First-principles data

Mg2AlSi2 (Immm), +0.8% uniaxial strain along [010] | r2SCAN+D3(BJ) | mean atomic volume: 17.7 A^3/atom
trigonal intermetallic IrRu4Ag (P3m1) | HISS | mean atomic volume: 13.8 A^3/atom
cubic intermetallic TiNbZn4 (F-43m) | DFT (PBEsol) | mean atomic volume: 14.4 A^3/atom
ScSnN (P-6m2) | r2SCAN meta-GGA | mean atomic volume: 17.5 A^3/atom
orthorhombic PS2Sc4Se (Imma), Imma ordering, 46% unlike pairs | PET-OMat-S (machine-learned potential) | mean atomic volume: 18.8 A^3/atom
triclinic C22H12N2O2S (P-1), at 0.5 GPa | rVV10 | mean atomic volume: 9.6 A^3/atom [measured: C22H12N2O2S (P-1) at ambient pressure: volume = 10.21 Å³/atom (173 K, diffraction)]
Nb8Sn3AuC4 (Imm2), at 6 GPa | r2SCAN meta-GGA | mean atomic volume: 15.2 A^3/atom
hexagonal As2B3GaN2 (P-6m2) | vdW-DF3-opt1 | mean atomic volume: 16.8 A^3/atom
monoclinic GaIn3Se3Te (Pm), Pm ordering, 28% unlike pairs | rev-vdW-DF2 | mean atomic volume: 30.2 A^3/atom
rhombohedral Bi2Te3 (bismuth(III) telluride) (R-3m) | PET-OMAD-S (machine-learned potential) | mean atomic volume: 32.3 A^3/atom [measured: volume = 33.95 Å³/atom (diffraction)]
trigonal intermetallic W3VMn8 (P3m1) | PET-MAD-S 1.6 (machine-learned potential) | mean atomic volume: 11.9 A^3/atom
Sc2Y2GaSb5 (R-3m) | r2SCAN meta-GGA | mean atomic volume: 27.1 A^3/atom
hexagonal MgIn2S4 (magnesium thioindate) (P63mc) | rev-vdW-DF2 | mean atomic volume: 23.8 A^3/atom [measured: MgIn2S4 (Fd-3m): volume = 21.80 Å³/atom (diffraction)]
tetragonal copper zirconium antimonide CuZr2Sb3 (P-4m2) | r2SCAN+rVV10 | mean atomic volume: 22.0 A^3/atom [measured: volume = 22.51 Å³/atom (diffraction)]
tetragonal lanthanum manganese indium boride LaMn2In2B (P4/mmm) | PET-OMat-S (machine-learned potential) | mean atomic volume: 18.4 A^3/atom
orthorhombic PSc2Se (Pmmn), ε_biax = +0.75% in the (001) plane | PET-OMat-S (machine-learned potential) | mean atomic volume: 19.9 A^3/atom
trigonal sodium barium lanthanum bromide NaBaLaBr6 (P3), ε_biax = -1% in the (0001) plane | r2SCAN meta-GGA | mean atomic volume: 30.5 A^3/atom
monoclinic C7H6Cl4N2O2 (Cc) | r2SCAN+D3(BJ) | mean atomic volume: 13.0 A^3/atom [measured: volume = 13.28 Å³/atom (295 K, diffraction)]
monoclinic In4O8Si (C2/m) | DFT (PBEsol) | mean atomic volume: 13.0 A^3/atom
monoclinic praseodymium cobalt carbide PrCoC2 (Cc) | SevenNet-l3i5 (machine-learned potential) | mean atomic volume: 13.3 A^3/atom
hexagonal intermetallic UCoGa (P-62m), ε_biax = +0.8% in the (0001) plane | MACE-MPA-0 (machine-learned potential) | mean atomic volume: 16.8 A^3/atom
trigonal rubidium radium fluoride RbRaF6 (P-3) | r2SCAN meta-GGA | mean atomic volume: 17.5 A^3/atom
RbKZnTe (F-43m) | DFT (PBEsol) | mean atomic volume: 35.8 A^3/atom
tetragonal OPoSr2 (P4/nmm) | PET-MAD-S 1.6 (machine-learned potential) | mean atomic volume: 27.8 A^3/atom